When Fe3CuO in Pm-3m is calculated with DFT-r2SCAN, the atomic volume is 11 Å³ per atom. We ran CHGNet 0.3.0+D3(BJ) (machine-learned potential) on C₂H₅N₇O₄ in P2₁/c, #14 (pressure: 0.5 GPa) (remark: doubtful: it relaxed to a cell whose proportions differ from the given one's by over 8%; without LO-TO splitting) and found that its highest-frequency Γ mode without LO–TO splitting is 3230 1/cm. When Al₄In₂P₃Sb₃ in P3m1, #156 ((0001) in-plane biaxial strain of -2%) is calculated with SG4, the atomic volume is 25 Å³ per atom. We ran AM05 on CuTa in P4/mmm, #123 (remark: doubtful) and found that its mean Fermi velocity ⟨v_F⟩ is 4.742 10⁵ m/s. We ran DFT-r2SCAN on CrF₆Tl₂ in P3̄m1, #164 and found that its E_form is -2.5 eV atom⁻¹. When SiTa₇ in I4/mmm, #139 is calculated with MACE-MPA-0 (machine-learned potential), the E_form is 0.0 eV atom⁻¹. When TiNiSn in F-43m (on the lattice of ZrNiSn) is calculated with SevenNet-0 (machine-learned potential), the longitudinal wave speed c_L in a polycrystal is 4.013 km s⁻¹, the polycrystalline transverse sound velocity is 1.882 km s⁻¹ and the Debye temperature from elastic constants is 234.4 K. In experiments on unstrained TiNiSn (F-43m), the Debye temperature is 417 K (calorimetric, low-temperature specific heat). When ordered Hf₀.₅Ti₂.₅Sn₂ in P4/m, #83 is calculated with DFT-r2SCAN, the E_form is -0.3 eV atom⁻¹. When Cu₂Ge₄La₃ in C2/m, #12 is calculated with MACE-MPA-0 (machine-learned potential), the atomic volume is 23 Å³ per atom. When Sc2O3 in P63/mmc (on the lattice of Ga2O3) is calculated with DFT-HSE06, the theoretical minimum direct energy gap is 5.205 eV, the modulus of rigidity (Hill average) is 71.85 GPa, the VRH-averaged elastic modulus E is 201.8 GPa, the second-order elastic constant C11 is 527.4 GPa, the second-order elastic constant C12 is 441.4 GPa and the second-order elastic constant C13 is 208.9 GPa. In the lab, Sc2O3 (Ia-3) shows a shear modulus of 90.5 GPa (on a polycrystal). In the lab, unstrained Sc2O3 (Ia-3) shows a band gap of 5.9 eV (single crystal) and a Young's modulus of 221 GPa. We ran PBE0 on Cd₃PbS₄ in Pm, #6 and found that its theoretical E_g is 2.3 eV. We ran DFT-HSE06 on BaSrAs2O6 in Cm and found that its strong-absorption edge at α = 10 × 10⁴ cm⁻¹ is 3.111 eV, its reflectance at 589 nm is 13.58 %, its refractive index at a wavelength of 589 nm is 2.167, its extinction coefficient at 589 nm is 0.000, its refractive index at a wavelength of 193 nm is 2.069 and its extinction coefficient at 193 nm is 0.460. We ran r2SCAN+rVV10 on C₄MnNS₅ in C2/c, #15 (pressure: 4 GPa) and found that its hole effective mass m_h* harmonically averaged over directions is 0.988 m₀. When Na₂SSe₃Ta₂ in P3m1, #156 ((0001) in-plane biaxial strain of +2%) is calculated with MGGAC, the hole effective mass m_h* harmonically averaged over directions is 0.607 m₀. We ran PET-MAD-S 1.6 (machine-learned potential) on Ba₂O₆SnTi in Fm3̄m, #225 ([110] axis strained uniaxially by -4.5%) and found that its strain-induced change in total energy is 24.70 meV/atom and its stress along the uniaxial loading direction (positive for tension) is -13.39 GPa. When Mo₄NbW₂ in C2/m, #12 is calculated with v2-sregTM, the near-Fermi-level density of states (DOS, window half-width ≈ 0.2 eV) is 0.483 states/eV per atom. We ran DFT-HSE06 on As₂BiCa₄SbZn₂ in Cm, #8 and found that its theoretical minimum direct energy gap is 0.958 eV. When CSe2 in P42/mnm (at 2 GPa) is calculated with r2SCAN+D3(BJ) (remark: doubtful), the hole effective mass m_h* harmonically averaged over directions is 0.603 m₀. We ran SevenNet-0 (machine-learned potential) on MnPd in P4/mmm (+2% biaxial strain in the (001) plane) (remark: not the ground state; doubtful: it relaxed to a cell whose proportions differ from the given one's by over 8%) and found that its atomic volume is 15 Å³ per atom. In the lab, unstrained MnPd (P4/mmm) shows a volume of 14.84 Å³/atom (diffraction). When Co₂Fe₃MnNi₄ in Pmm2, #25 is calculated with HSE03, the theoretical E_g is 0.0 eV. When InPSZn in R3m, #160 is calculated with N12, the lowest q = 0 optical phonon frequency ν_opt (minus sign if imaginary) is 64.58 1/cm. When As₂Mg₆Mn in P6̄2m, #189 ([0001] axis strained uniaxially by -1.5%) is calculated with TM, the atomic volume is 19 Å³ per atom. We ran HSE06+D3(BJ) on GaInTe₃ in R3m, #160 and found that its theoretical E_g is 0.0 eV. When Sr2BiPO6 in Cmc21 (on the lattice of Ca2BiPO6) is calculated with DFT-HSE06, the effective mass of electrons is 0.92 m₀.